Ti4SnGeAs2Te4 (I-42m), pressure: 4.5 GPa
functional: LDA
average volume per atom: 18.7 Å^3/atom

LuAuTe2 (R-3m)
functional: HSE
average volume per atom: 36.2 Å^3/atom

ordered Hg0.2Zn0.8Te (I-4m2), pressure: 8 GPa
functional: HSE
average volume per atom: 26.5 Å^3/atom

NiCuN (P4/nmm), pressure: 12 GPa
functional: GGA-PBEsol
average volume per atom: 8.9 Å^3/atom

V5S4 (I4/m)
functional: HSE
average volume per atom: 13.6 Å^3/atom
lab value: volume = 14.47 Å³/atom (diffraction)

SrPdIn (P-6m2)
functional: r2SCAN+SOC
average volume per atom: 27.4 Å^3/atom

Mg3Zn5S5Te3 (P3m1)
functional: GGA-PBEsol
average volume per atom: 23.7 Å^3/atom

2H-gold
functional: optB88-vdW
average volume per atom: 18.0 Å^3/atom
lab value: volume = 17.77 Å³/atom (diffraction)

LaSi2TaO8 (I-4)
functional: PET-OMAD-S (machine-learned potential)
average volume per atom: 10.7 Å^3/atom

Ta3Ru (Pm-3n)
functional: r²SCAN
average volume per atom: 17.0 Å^3/atom

W3Ru (Immm)
functional: r²SCAN
average volume per atom: 15.4 Å^3/atom

CaGeSeO6 (P312)
functional: HISS+SOC
average volume per atom: 11.4 Å^3/atom

Al2ScSn (P4/mmm)
functional: PET-OMat-S (machine-learned potential)
average volume per atom: 19.7 Å^3/atom

NiAlAs (F-43m)
functional: HISS
average volume per atom: 14.4 Å^3/atom

ordered Sn0.2Ge0.8 (R3m), pressure: 6 GPa
functional: HSE
average volume per atom: 23.4 Å^3/atom

Mg3PCl3 (Pm)
functional: PET-OMat-S (machine-learned potential)
average volume per atom: 28.2 Å^3/atom

titanium ditelluride (TiTe2) (P63mc)
functional: rVV10
average volume per atom: 28.4 Å^3/atom
lab value: TiTe2 (P-3m1): volume = 26.76 Å³/atom (diffraction)

Ag2AlSn (P4/mmm)
functional: LDA
average volume per atom: 18.0 Å^3/atom

Zr3Pd5AuAl3 (Imm2)
functional: GGA-PBEsol
average volume per atom: 16.5 Å^3/atom

GaAl4P2As3 (I-4m2), uniaxial strain ε = -1.5% along [110]
functional: GGA-PBEsol
average volume per atom: 21.7 Å^3/atom

Ca2Zn3S4Se (I-4m2)
functional: AM05
average volume per atom: 23.9 Å^3/atom

Cs2H2SeS (Pm)
functional: AM05
average volume per atom: 33.3 Å^3/atom

boron monoselenide (BSe) (R-3m), pressure: 1.5 GPa
functional: r2SCAN+D3(BJ)
average volume per atom: 15.6 Å^3/atom

HfZrTiSe6 (P312)
functional: rVV10
average volume per atom: 24.8 Å^3/atom

CsKPdO2 (C2/m)
functional: HSE
average volume per atom: 19.1 Å^3/atom

VRu2Si (P4/mmm)
functional: r²SCAN
average volume per atom: 12.8 Å^3/atom

TiRhPt (Imm2)
functional: r2SCAN+SOC
average volume per atom: 14.9 Å^3/atom

KSrTi2O6 (P4/mmm)
functional: optB88-vdW+U
average volume per atom: 12.4 Å^3/atom

matlockite-type BaFCl (P4/nmm)
functional: r²SCAN
average volume per atom: 23.4 Å^3/atom
lab value: volume = 23.25 Å³/atom (diffraction)

In4LaCd (P4/mmm)
functional: OFR2
average volume per atom: 25.9 Å^3/atom

Cs4AuHCl2 (P2/m)
functional: HSE
average volume per atom: 43.7 Å^3/atom

Ba3MgC4N8 (R-3m)
functional: r²SCAN
average volume per atom: 17.5 Å^3/atom